Relaxed structures from a DFT study of Rh on Mg's site in MgF2 (P42/mnm)

They can include metastable forms and reference structures, such as a clean host or a free molecule. Learned potentials proposed many of the starting structures, and made any amorphous part.

A periodic cell (F52Mg25Rh, charge -3), relaxed in HSE06:
78
Lattice="9.2388 0 -3.0447 0 4.6194 -9.1341 4.6194 9.2388 0" pbc="T T T"
F 8.28 9.95 -10.816
Mg 11.537 11.584 -10.67
Mg 6.87 6.881 -10.641
F 10.134 12.995 -10.629
F 8.196 5.583 -10.463
F 10.249 8.491 -10.414
F 6.122 10.37 -9.151
Rh 5.992 13.436 -9.17
Mg 4.22 4.527 -9.132
Mg 9.166 4.705 -9.138
F 5.868 6.062 -9.097
F 10.557 6.144 -9.051
F 3.245 7.785 -9.127
F 7.778 7.877 -9.096
Mg 4.601 9.183 -9.137
Mg 9.138 9.405 -9.105
F 10.714 10.648 -9.111
F 8.458 11.72 -9.118
F 12.483 12.449 -9.117
F 12.91 10.166 -7.652
Mg 6.974 11.546 -7.698
F 5.524 3.796 -7.617
F 8.258 5.55 -7.588
Mg 2.189 6.896 -7.624
Mg 6.857 6.918 -7.618
Mg 11.543 6.997 -7.614
F 5.492 8.31 -7.567
F 10.161 8.417 -7.582
F 3.71 10.138 -7.632
Mg 11.515 11.608 -7.618
F 3.719 5.625 -7.456
F 8.191 9.981 -7.457
F 1.214 3.85 -7.151
F 3.367 3.116 -6.062
F 7.804 3.277 -6.119
Mg 4.63 4.624 -6.074
Mg 9.213 4.694 -6.111
F 10.593 6.133 -6.106
F 3.234 7.846 -6.07
F 7.861 7.756 -6.057
Mg 4.598 9.264 -6.1
F 5.991 10.668 -6.102
F 10.535 10.715 -6.125
F 6.02 6.02 -6.034
Mg 9.224 9.209 -6.048
F 10.291 3.881 -4.768
F 12.831 10.197 -4.808
Mg 6.927 2.294 -4.579
Mg 2.295 2.354 -4.603
F 5.542 3.733 -4.563
F 0.905 3.795 -4.551
F 8.309 5.449 -4.552
F 3.674 5.516 -4.552
F 5.543 8.349 -4.631
F 10.181 8.348 -4.582
Mg 6.947 6.901 -4.513
Mg 11.568 6.926 -4.535
F 8.274 10.086 -4.545
F 5.983 1.407 -3.094
F 1.327 1.512 -3.131
F 3.23 3.208 -3.086
F 7.751 3.202 -3.057
F 8.015 7.709 -3.079
F 3.258 7.806 -3.057
Mg 4.576 9.3 -3.074
F 10.183 2.269 -3.039
Mg 9.371 4.335 -3.037
Mg 4.611 4.6 -3.044
F 10.61 5.941 -3.041
F 6.005 5.995 -3.035
F 12.384 7.744 -3.041
Mg 9.275 9.219 -3.041
F 5.853 8.406 -2.041
F 3.754 1.006 -1.662
Mg 2.204 2.235 -1.498
F 5.476 3.658 -1.548
F 3.696 5.488 -1.532
Mg 7.035 6.878 -1.462

A periodic cell (F52Mg25Rh, charge -2, net moment 1 μB), relaxed in HSE06:
78
Lattice="9.2388 0 -3.0447 0 4.6194 -9.1341 4.6194 9.2388 0" pbc="T T T"
Mg 6.924 6.926 -10.654
F 8.342 10.122 -10.695
Mg 11.553 11.574 -10.663
F 10.204 13.019 -10.661
F 10.145 8.361 -10.621
F 8.227 5.617 -10.441
Mg 4.636 9.236 -9.15
Mg 4.624 4.63 -9.132
Mg 9.15 4.715 -9.089
F 5.946 6.082 -9.092
F 10.613 6.095 -9.088
F 1.482 6.187 -9.147
F 3.243 7.891 -9.143
F 7.795 7.886 -9.092
Mg 9.196 9.28 -9.127
F 6.234 10.301 -9.141
F 10.635 10.65 -9.138
F 8.226 12.226 -9.123
F 12.419 12.475 -9.098
Rh 5.374 13.153 -9.135
F 12.918 10.187 -7.689
Mg 6.935 11.568 -7.691
F 5.592 3.804 -7.59
F 3.687 5.516 -7.592
Mg 2.283 6.942 -7.614
Mg 6.899 6.958 -7.588
Mg 11.533 6.953 -7.614
F 5.471 8.285 -7.59
F 10.132 8.355 -7.606
F 8.331 10.126 -7.566
F 3.729 10.163 -7.625
Mg 11.521 11.579 -7.609
F 8.294 5.581 -7.537
F 1.056 3.664 -7.045
F 3.34 3.153 -6.073
F 7.796 3.282 -6.104
Mg 4.625 4.627 -6.084
Mg 9.221 4.643 -6.062
F 6.002 6.044 -6.053
F 10.627 6.041 -6.082
F 7.824 7.848 -6.061
F 3.207 7.857 -6.097
Mg 4.617 9.257 -6.117
Mg 9.22 9.258 -6.074
F 6.077 10.571 -6.097
F 10.57 10.698 -6.12
F 12.852 10.237 -4.795
Mg 2.29 2.345 -4.614
Mg 6.931 2.31 -4.566
F 5.535 3.722 -4.571
F 10.152 3.744 -4.581
F 3.701 5.534 -4.566
F 8.318 5.537 -4.566
Mg 11.557 6.948 -4.572
F 5.496 8.34 -4.641
F 10.142 8.347 -4.593
F 0.894 3.759 -4.489
Mg 6.909 6.958 -4.513
F 8.313 10.14 -4.537
F 5.981 1.435 -3.059
F 1.389 1.461 -3.105
F 3.221 3.233 -3.066
Mg 4.635 4.614 -3.052
F 6.086 5.923 -3.054
F 10.605 5.987 -3.053
F 12.35 7.73 -3.057
F 3.167 7.86 -3.094
Mg 4.543 9.33 -3.094
F 7.816 3.24 -3.045
Mg 9.233 4.597 -3.043
F 7.947 7.779 -3.046
Mg 9.263 9.236 -3.043
F 5.621 8.215 -2.087
F 5.481 3.65 -1.554
F 3.733 5.535 -1.551
F 3.701 0.895 -1.53
Mg 2.298 2.316 -1.545
Mg 6.944 6.94 -1.445

A periodic cell (F52Mg25Rh, charge +2, net moment 1 μB), relaxed in DD-RSH-CAM with forces of up to 0.20 eV/Å left:
78
Lattice="9.2388 0 -3.0447 0 4.6194 -9.1341 4.6194 9.2388 0" pbc="T T T"
F 8.375 5.482 -10.744
Mg 6.824 7.028 -10.654
F 10.178 8.292 -10.67
F 10.16 12.948 -10.664
F 8.395 10.088 -10.64
Mg 11.474 11.485 -10.569
F 6.044 6.026 -9.162
F 10.632 6.005 -9.17
F 7.847 7.786 -9.161
F 12.458 12.471 -9.155
Mg 4.642 4.62 -9.138
F 1.313 5.925 -9.139
F 3.176 7.802 -9.145
Mg 9.277 9.163 -9.117
Mg 4.596 9.261 -9.139
F 10.64 10.614 -9.08
F 6.03 10.672 -9.142
F 7.828 12.446 -9.145
Rh 4.619 13.853 -9.134
Mg 9.238 4.616 -9.002
F 0.869 3.751 -7.701
F 5.521 3.719 -7.609
F 3.695 5.532 -7.642
F 8.318 5.507 -7.577
Mg 6.922 6.934 -7.602
F 5.509 8.347 -7.647
F 10.163 8.298 -7.592
F 8.378 10.082 -7.616
F 3.701 10.171 -7.631
F 12.968 10.173 -7.641
Mg 7.045 11.451 -7.628
Mg 11.539 11.555 -7.583
Mg 2.393 6.984 -7.548
F 3.191 3.228 -6.132
Mg 4.603 4.648 -6.106
Mg 9.221 4.598 -6.053
F 6.017 6.036 -6.093
F 10.633 5.997 -6.121
F 7.846 7.821 -6.085
F 3.23 7.861 -6.058
Mg 9.26 9.209 -6.072
Mg 4.642 9.26 -6.125
F 6.03 10.675 -6.135
F 7.833 3.184 -6.043
F 10.671 10.631 -6.046
Mg 2.325 2.302 -4.595
Mg 6.819 2.405 -4.55
F 5.485 3.775 -4.563
F 3.699 5.559 -4.587
Mg 2.312 6.929 -4.566
Mg 6.941 6.923 -4.576
Mg 11.469 6.873 -4.632
F 5.545 8.351 -4.6
F 8.342 10.138 -4.569
F 8.378 0.866 -4.473
F 0.896 3.685 -4.537
F 10.162 3.686 -4.547
F 8.353 5.51 -4.532
F 10.168 8.326 -4.535
Mg 4.624 9.242 -3.176
F 3.223 3.244 -3.098
Mg 4.585 4.696 -3.062
F 1.405 1.386 -3.022
F 6.035 1.412 -3.033
F 7.834 3.185 -3.035
Mg 9.268 4.598 -3.039
F 6.016 6.072 -3.017
F 10.687 6.056 -3.033
F 7.819 7.832 -3.016
F 3.231 7.852 -3.009
F 12.546 7.927 -3.041
Mg 9.222 9.238 -3.041
Mg 2.389 2.373 -1.608
F 3.703 0.91 -1.514
F 5.468 3.771 -1.539
F 3.685 5.565 -1.509
Mg 7.038 6.83 -1.524
F 5.489 8.378 -1.434

A periodic cell (F52Mg25Rh, charge +1), relaxed in DD-RSH-CAM with forces of up to 0.34 eV/Å left:
78
Lattice="9.2388 0 -3.0447 0 4.6194 -9.1341 4.6194 9.2388 0" pbc="T T T"
Rh 9.24 4.627 -12.175
F 8.353 5.505 -10.687
Mg 6.882 6.975 -10.657
F 10.162 8.318 -10.66
F 10.149 12.95 -10.658
F 8.361 10.117 -10.648
Mg 11.515 11.519 -10.618
F 10.64 6.016 -9.15
Mg 4.63 4.621 -9.136
Mg 9.241 4.616 -9.064
F 1.388 6.001 -9.138
F 6.038 6.025 -9.148
F 3.2 7.82 -9.139
F 7.842 7.81 -9.147
Mg 4.609 9.249 -9.138
Mg 9.259 9.204 -9.126
F 10.646 10.633 -9.111
F 6.028 10.659 -9.138
F 7.83 12.45 -9.138
F 12.456 12.46 -9.142
F 0.891 3.727 -7.641
F 5.523 3.717 -7.61
F 3.71 5.528 -7.624
F 8.331 5.514 -7.595
Mg 6.927 6.931 -7.607
Mg 2.35 6.955 -7.584
F 5.52 8.341 -7.63
F 10.154 8.319 -7.603
F 8.356 10.117 -7.614
F 3.71 10.153 -7.621
F 12.962 10.153 -7.627
Mg 6.984 11.502 -7.619
Mg 11.544 11.552 -7.598
F 3.204 3.219 -6.109
F 7.834 3.198 -6.068
Mg 4.613 4.633 -6.096
Mg 9.233 4.61 -6.068
F 6.024 6.03 -6.091
F 10.641 6.015 -6.102
F 3.221 7.842 -6.077
F 7.84 7.826 -6.088
Mg 4.63 9.247 -6.11
Mg 9.249 9.224 -6.082
F 10.66 10.638 -6.069
F 6.029 10.658 -6.11
Mg 2.319 2.305 -4.579
Mg 6.877 2.357 -4.558
F 0.901 3.703 -4.551
F 5.507 3.741 -4.564
F 10.154 3.705 -4.557
F 3.708 5.539 -4.575
Mg 2.312 6.929 -4.567
Mg 6.936 6.926 -4.571
Mg 11.513 6.902 -4.596
F 5.532 8.342 -4.584
F 10.153 8.329 -4.554
F 8.34 10.14 -4.568
F 8.344 5.516 -4.548
F 12.972 10.129 -4.537
F 3.217 3.224 -3.066
Mg 4.603 4.653 -3.052
Mg 4.624 9.239 -3.115
F 1.407 1.396 -3.036
F 6.032 1.409 -3.04
F 7.834 3.2 -3.041
Mg 9.254 4.608 -3.04
F 6.021 6.048 -3.031
F 10.664 6.038 -3.039
F 3.223 7.842 -3.028
F 7.825 7.832 -3.03
F 12.478 7.856 -3.041
Mg 9.234 9.236 -3.043
Mg 2.347 2.338 -1.559
F 3.714 0.907 -1.521
F 5.502 3.74 -1.531
F 3.702 5.54 -1.518
Mg 6.981 6.882 -1.522
F 5.509 8.352 -1.488

A periodic cell (F52Mg25Rh, net moment 1 μB), relaxed in DD-RSH-CAM with forces of up to 0.29 eV/Å left:
78
Lattice="9.2388 0 -3.0447 0 4.6194 -9.1341 4.6194 9.2388 0" pbc="T T T"
Mg 6.923 6.941 -10.658
F 10.153 8.332 -10.655
F 8.345 10.133 -10.652
F 10.144 12.952 -10.655
F 8.342 5.53 -10.577
Mg 11.537 11.532 -10.635
Mg 4.623 4.626 -9.134
Mg 9.263 4.602 -9.074
F 6.026 6.036 -9.135
F 10.656 6.041 -9.125
F 1.447 6.056 -9.132
F 3.224 7.843 -9.135
F 7.834 7.833 -9.136
Mg 4.63 9.25 -9.137
Mg 9.248 9.224 -9.131
F 10.639 10.638 -9.132
F 6.03 10.661 -9.131
F 7.828 12.461 -9.131
F 12.437 12.46 -9.13
F 12.959 10.158 -7.66
F 5.518 3.729 -7.625
F 3.721 5.531 -7.608
F 8.35 5.535 -7.596
Mg 2.338 6.948 -7.591
Mg 6.937 6.93 -7.611
F 5.53 8.337 -7.624
F 10.151 8.333 -7.607
F 3.726 10.148 -7.616
F 8.343 10.122 -7.621
Mg 6.969 11.524 -7.585
Mg 11.542 11.557 -7.615
F 0.997 3.629 -7.368
F 3.277 3.18 -6.061
F 7.792 3.272 -6.114
Mg 4.63 4.622 -6.09
Mg 9.234 4.62 -6.073
F 6.035 6.029 -6.09
F 10.646 6.02 -6.091
F 3.228 7.844 -6.085
F 7.84 7.834 -6.087
Mg 4.64 9.243 -6.104
Mg 9.244 9.241 -6.087
F 6.082 10.592 -6.063
F 10.597 10.683 -6.117
F 12.877 10.235 -4.811
Mg 2.332 2.306 -4.562
Mg 6.905 2.339 -4.593
F 5.531 3.741 -4.556
F 10.148 3.715 -4.561
F 3.723 5.53 -4.57
F 8.344 5.526 -4.554
Mg 2.318 6.931 -4.566
Mg 6.937 6.933 -4.566
Mg 11.537 6.917 -4.585
F 5.524 8.329 -4.581
F 10.153 8.332 -4.569
F 8.356 10.135 -4.553
F 0.916 3.705 -4.517
F 3.218 7.822 -3.053
Mg 4.611 9.261 -3.103
F 1.437 1.404 -3.048
F 6.047 1.402 -3.046
F 3.235 3.225 -3.044
F 7.845 3.201 -3.046
Mg 4.626 4.639 -3.046
Mg 9.244 4.614 -3.04
F 6.04 6.029 -3.041
F 10.65 6.021 -3.043
F 7.849 7.827 -3.042
F 12.425 7.808 -3.042
Mg 9.251 9.237 -3.043
F 5.534 8.334 -1.602
F 3.73 0.912 -1.522
Mg 2.336 2.33 -1.542
F 5.529 3.729 -1.525
F 3.72 5.53 -1.522
Mg 6.951 6.922 -1.52
Rh 4.627 9.234 -0.008

A periodic cell (F52Mg25Rh, charge -1, net moment 2 μB), relaxed in DD-RSH-CAM with forces of up to 0.15 eV/Å left:
78
Lattice="9.2388 0 -3.0447 0 4.6194 -9.1341 4.6194 9.2388 0" pbc="T T T"
F 8.331 10.118 -10.65
Mg 6.901 6.939 -10.632
F 10.14 8.335 -10.628
Mg 11.509 11.513 -10.647
F 10.117 12.945 -10.628
F 8.224 5.623 -10.36
Mg 4.594 4.64 -9.13
Mg 9.235 4.621 -9.104
F 5.946 6.079 -9.099
F 10.669 6.054 -9.113
F 1.584 6.179 -9.137
F 3.287 7.912 -9.135
F 7.781 7.895 -9.101
Mg 9.227 9.226 -9.126
Mg 4.641 9.287 -9.135
F 10.623 10.628 -9.124
F 6.047 10.658 -9.134
F 7.84 12.45 -9.132
F 12.423 12.428 -9.116
F 12.96 10.143 -7.655
F 5.515 3.727 -7.628
F 3.728 5.529 -7.578
F 8.335 5.537 -7.572
Mg 6.922 6.93 -7.612
Mg 2.348 6.965 -7.607
F 10.135 8.333 -7.607
F 5.534 8.356 -7.607
F 3.722 10.141 -7.594
F 8.333 10.136 -7.614
Mg 6.955 11.544 -7.589
Mg 11.541 11.545 -7.612
F 1.014 3.62 -7.311
F 3.294 3.168 -6.053
F 7.775 3.274 -6.119
Mg 4.635 4.612 -6.088
Mg 9.224 4.612 -6.081
F 6.031 6.024 -6.087
F 10.637 6.011 -6.098
F 3.226 7.847 -6.081
F 7.832 7.833 -6.091
Mg 4.639 9.246 -6.097
Mg 9.228 9.245 -6.09
F 6.088 10.584 -6.06
F 10.569 10.69 -6.125
F 12.849 10.238 -4.867
Mg 2.321 2.312 -4.567
Mg 6.908 2.313 -4.589
F 5.53 3.722 -4.564
F 10.142 3.717 -4.584
F 3.728 5.525 -4.571
F 8.328 5.501 -4.57
Mg 2.312 6.929 -4.567
Mg 6.94 6.927 -4.566
Mg 11.515 6.893 -4.572
F 5.529 8.32 -4.606
F 10.135 8.329 -4.601
F 0.903 3.715 -4.523
F 8.348 10.13 -4.55
F 1.44 1.429 -3.062
F 3.24 3.229 -3.054
Mg 4.636 4.632 -3.053
F 6.081 5.963 -3.077
F 3.195 7.803 -3.065
F 7.917 7.779 -3.079
Mg 4.628 9.237 -3.074
F 6.023 1.408 -3.046
F 7.815 3.199 -3.044
Mg 9.222 4.57 -3.043
F 10.576 5.946 -3.043
F 12.279 7.678 -3.041
Mg 9.269 9.217 -3.048
F 5.64 8.235 -1.818
F 3.746 0.913 -1.551
F 3.723 5.522 -1.55
Mg 2.354 2.344 -1.531
F 5.532 3.739 -1.528
Mg 6.962 6.918 -1.546
Rh 0.001 -0.001 0

A periodic cell (F52Mg25Rh, charge -2, net moment 1 μB), relaxed in DD-RSH-CAM:
78
Lattice="9.2388 0 -3.0447 0 4.6194 -9.1341 4.6194 9.2388 0" pbc="T T T"
F 8.334 10.122 -10.673
Mg 11.536 11.548 -10.655
F 10.182 12.998 -10.656
Mg 6.917 6.933 -10.643
F 10.13 8.355 -10.62
F 8.21 5.647 -10.337
Mg 4.647 9.246 -9.15
Mg 4.63 4.633 -9.132
Mg 9.168 4.695 -9.065
F 5.941 6.091 -9.084
F 10.641 6.094 -9.086
F 1.577 6.189 -9.142
F 3.267 7.91 -9.141
F 7.773 7.907 -9.084
Mg 9.195 9.268 -9.124
F 6.181 10.398 -9.141
F 10.623 10.648 -9.134
F 8.119 12.302 -9.129
F 12.402 12.457 -9.097
Rh 5.275 13.233 -9.134
F 12.933 10.173 -7.699
Mg 6.922 11.586 -7.662
F 5.564 3.78 -7.601
F 3.717 5.518 -7.582
Mg 11.537 6.95 -7.613
Mg 2.309 6.954 -7.605
Mg 6.907 6.953 -7.592
F 5.494 8.31 -7.598
F 10.122 8.356 -7.606
F 3.732 10.146 -7.613
F 8.333 10.139 -7.585
Mg 11.524 11.569 -7.61
F 8.309 5.574 -7.528
F 1.052 3.628 -6.998
F 3.335 3.159 -6.057
F 7.771 3.293 -6.114
Mg 4.634 4.621 -6.084
Mg 9.215 4.633 -6.052
F 6.019 6.04 -6.064
F 10.629 6.035 -6.084
F 7.823 7.843 -6.069
F 3.209 7.856 -6.094
Mg 4.632 9.255 -6.123
Mg 9.215 9.265 -6.083
F 6.095 10.566 -6.08
F 10.562 10.704 -6.132
F 12.835 10.261 -4.894
F 5.501 8.335 -4.666
Mg 2.3 2.343 -4.606
Mg 6.923 2.311 -4.579
F 5.53 3.723 -4.569
F 10.138 3.736 -4.571
F 3.719 5.528 -4.569
F 8.321 5.522 -4.565
Mg 11.54 6.923 -4.578
F 10.138 8.348 -4.603
F 0.888 3.752 -4.46
Mg 6.915 6.954 -4.526
F 8.338 10.139 -4.539
F 6.006 1.425 -3.055
F 1.422 1.463 -3.1
F 3.231 3.231 -3.062
Mg 4.644 4.617 -3.056
F 6.096 5.922 -3.073
F 12.321 7.655 -3.054
F 3.162 7.836 -3.094
F 7.95 7.773 -3.066
Mg 4.565 9.311 -3.114
F 7.813 3.223 -3.045
Mg 9.216 4.594 -3.036
F 10.581 5.966 -3.049
Mg 9.272 9.228 -3.049
F 5.646 8.202 -2.131
F 5.501 3.68 -1.551
F 3.739 5.519 -1.561
F 3.736 0.901 -1.542
Mg 2.324 2.329 -1.545
Mg 6.93 6.954 -1.474

A periodic cell (F52Mg25Rh, charge -3), relaxed in DD-RSH-CAM:
78
Lattice="9.2388 0 -3.0447 0 4.6194 -9.1341 4.6194 9.2388 0" pbc="T T T"
F 8.292 9.942 -10.826
Mg 11.511 11.56 -10.656
Mg 6.87 6.896 -10.634
F 10.094 12.978 -10.639
F 8.199 5.625 -10.391
F 10.221 8.48 -10.399
Rh 5.933 13.367 -9.17
Mg 4.204 4.498 -9.134
Mg 9.178 4.699 -9.126
F 5.891 6.091 -9.094
F 10.602 6.135 -9.056
F 3.289 7.811 -9.129
F 7.757 7.899 -9.084
Mg 4.633 9.191 -9.137
Mg 9.128 9.407 -9.103
F 6.157 10.339 -9.149
F 10.708 10.646 -9.102
F 8.44 11.688 -9.132
F 12.448 12.458 -9.114
F 12.937 10.175 -7.661
Mg 6.985 11.534 -7.688
F 5.486 3.78 -7.611
F 8.281 5.564 -7.582
Mg 6.864 6.926 -7.618
Mg 2.236 6.951 -7.593
Mg 11.541 6.997 -7.608
F 5.493 8.316 -7.556
F 10.145 8.401 -7.574
F 3.723 10.13 -7.628
Mg 11.509 11.605 -7.619
F 3.719 5.625 -7.466
F 8.228 9.998 -7.448
F 1.169 3.816 -7.157
F 3.343 3.143 -6.051
F 7.767 3.294 -6.135
Mg 4.626 4.637 -6.078
Mg 9.196 4.69 -6.111
F 10.609 6.109 -6.11
F 7.842 7.769 -6.054
F 3.229 7.864 -6.054
Mg 4.612 9.269 -6.101
F 6.021 10.656 -6.09
F 10.546 10.711 -6.127
F 6.027 6.025 -6.043
Mg 9.226 9.208 -6.046
F 12.834 10.241 -4.878
F 10.24 3.858 -4.773
Mg 6.917 2.301 -4.588
Mg 2.298 2.358 -4.603
F 5.529 3.738 -4.565
F 3.699 5.531 -4.551
F 8.309 5.463 -4.571
F 10.153 8.334 -4.581
F 5.528 8.351 -4.634
F 0.882 3.787 -4.542
Mg 6.945 6.904 -4.521
Mg 11.545 6.903 -4.545
F 8.308 10.105 -4.548
F 5.998 1.405 -3.091
F 1.373 1.508 -3.122
F 3.223 3.231 -3.091
F 7.784 3.167 -3.067
F 6.023 5.987 -3.051
F 7.986 7.727 -3.087
F 3.227 7.814 -3.058
Mg 4.59 9.3 -3.085
F 10.302 2.287 -3.029
Mg 9.372 4.324 -3.03
Mg 4.617 4.613 -3.05
F 10.614 5.896 -3.043
F 12.299 7.705 -3.037
Mg 9.268 9.228 -3.042
F 5.807 8.381 -2.029
F 3.752 1.004 -1.654
F 5.484 3.672 -1.569
Mg 2.245 2.289 -1.518
F 3.712 5.488 -1.534
Mg 7.037 6.861 -1.477
